Compound & Symmetry & Case & Functional & Remark & Result & measured \\
\hline
hexagonal DyFePd$_{4}$ & P$\bar{6}$m2, #187 & lattice fixed to that of DyFeNi$_{4}$ & LAK & doubtful & electronic density of states near the Fermi level (within about 0.2 eV) 0.687 states/eV per atom & - \\
rock salt GaAs & Fm$\bar{3}$m, #225 & - & DFT-PBEsol & - & electronic density of states near the Fermi level (within about 0.2 eV) 0.542 states/eV per atom; mean Fermi speed 9.468 10⁵ m/s & - \\
Ti3CuAl2 & P2/m & - & DFT-PBE & - & electronic density of states near the Fermi level (within about 0.2 eV) 1.018 states/eV per atom; electron spin polarization in an energy window around E$_{F}$ -8.83 %; maximum site-projected spin moment 0.322 Bohr magnetons & - \\
orthorhombic AlAg & Cmmm, #65 & - & revPBE & - & electronic density of states near the Fermi level (within about 0.2 eV) 0.266 states/eV per atom; mean Fermi speed 10.23 10⁵ m/s & - \\
PtAgCu2 & P2/m & +1% biaxial strain in the (001) plane & DFT-PBEsol & - & electronic density of states near the Fermi level (within about 0.2 eV) 0.337 states/eV per atom; mean Fermi speed 7.459 10⁵ m/s; E(ε) − E(0) 2.544 meV/atom; average in-plane stress (tensile positive) 2.915 GPa & - \\
monoclinic CoNiSi$_{2}$ & P2$_{1}$, #4 & -3.6% [100] uniaxial strain, lateral dimensions fixed & DFT-PBE & - & electronic density of states near the Fermi level (within about 0.2 eV) 0.381 states/eV per atom & - \\
hexagonal Hf$_{2}$NCl & P$\bar{6}$m2, #187 & - & DFT (r2SCAN) & - & electronic density of states near the Fermi level (within about 0.2 eV) 0.282 states/eV per atom; mean Fermi speed 4.496 10⁵ m/s & - \\
cubic Pt & Fm$\bar{3}$m, #225 & - & DFT (LDA) & - & electronic density of states near the Fermi level (within about 0.2 eV) 1.736 states/eV per atom; mean Fermi speed 4.438 10⁵ m/s; modulus of rigidity (Hill average) 73.42 GPa; isotropic Young's modulus in the Voigt–Reuss–Hill (VRH) scheme 204.2 GPa; C$_{11}$ 385.8 GPa; C$_{12}$ 272.7 GPa & shear modulus = 60.9 GPa (fcc), Young's modulus = 168 GPa (293 K), C11 = 347 GPa (fcc), C12 = 254 GPa (extrapolated to 0 K) \\
ZnCdO2 & P4/mmm & - & SCAN & doubtful & electronic density of states near the Fermi level (within about 0.2 eV) 0.020 states/eV per atom & - \\
orthorhombic SnGe & Imm2, #44 & +3.6% [010] uniaxial strain, lateral dimensions fixed & LAK & - & electronic density of states near the Fermi level (within about 0.2 eV) 0.045 states/eV per atom & - \\
tetragonal MgGeSi$_{2}$N$_{4}$ & I$\bar{4}$, #82 & - & DFT-PBEsol & doubtful & electronic density of states near the Fermi level (within about 0.2 eV) 0.048 states/eV per atom & - \\
tetragonal KGaO$_{2}$ & P4/mmm, #123 & - & rev-vdW-DF2 & - & electronic density of states near the Fermi level (within about 0.2 eV) 0.155 states/eV per atom; mean Fermi speed 3.000 10⁵ m/s & - \\
WMoN2 & Pmm2 & - & DFT-PBEsol & - & electronic density of states near the Fermi level (within about 0.2 eV) 0.528 states/eV per atom; mean Fermi speed 5.399 10⁵ m/s & - \\
monoclinic PdNi$_{3}$GeSi$_{3}$ & Pm, #6 & - & DFT (r2SCAN) & - & electronic density of states near the Fermi level (within about 0.2 eV) 0.298 states/eV per atom & - \\
WVS4 & P-6m2, #187 & - & DFT-PBEsol & - & electronic density of states near the Fermi level (within about 0.2 eV) 0.415 states/eV per atom; electron spin polarization in an energy window around E$_{F}$ -22.93 %; maximum site-projected spin moment 0.425 Bohr magnetons & - \\
tetragonal PtCuAl$_{4}$ & P4/mmm, #123 & - & DFT-PBEsol & - & electronic density of states near the Fermi level (within about 0.2 eV) 0.359 states/eV per atom & - \\
KLiVF6 & F-43m & - & PBE+U & - & electronic density of states near the Fermi level (within about 0.2 eV) 0.792 states/eV per atom; electron spin polarization in an energy window around E$_{F}$ 100 %; maximum site-projected spin moment 1.128 Bohr magnetons & - \\
orthorhombic SnPbSi$_{2}$Ge$_{4}$ & Fmm2, #42 & - & RPBE & - & electronic density of states near the Fermi level (within about 0.2 eV) 0.035 states/eV per atom & - \\
TaMoSSe3 & P3m1 & +2% biaxial strain in the (0001) plane & DFT (LDA) & - & electronic density of states near the Fermi level (within about 0.2 eV) 0.457 states/eV per atom & - \\
cubic WS$_{3}$ & Pm$\bar{3}$m, #221 & - & DFT-PBE & - & electronic density of states near the Fermi level (within about 0.2 eV) 0.640 states/eV per atom; modulus of rigidity (Hill average) 45.25 GPa; isotropic Young's modulus in the Voigt–Reuss–Hill (VRH) scheme 117.8 GPa; C$_{11}$ 227.7 GPa; C$_{12}$ 34.78 GPa; C$_{44}$ 25.77 GPa & - \\
tetragonal AgGaZr$_{2}$O$_{6}$ & P4/mmm, #123 & - & DFT-PBE & - & electronic density of states near the Fermi level (within about 0.2 eV) 0.470 states/eV per atom & - \\
tetragonal Sr$_{2}$TiMnO$_{6}$ & P4/mmm, #123 & +2% [100] uniaxial strain, lateral dimensions fixed & DFT-PBEsol & not the ground state; doubtful & electronic density of states near the Fermi level (within about 0.2 eV) 0.123 states/eV per atom; electron spin polarization in an energy window around E$_{F}$ 61.70 % & - \\
orthorhombic TaNbS$_{5}$ & Amm2, #38 & - & DFT (r2SCAN) & - & electronic density of states near the Fermi level (within about 0.2 eV) 0.538 states/eV per atom & - \\
InAl3As4 & P2/m & at 7.5 GPa & r2SCAN+D3(BJ) & - & electronic density of states near the Fermi level (within about 0.2 eV) 0.197 states/eV per atom & - \\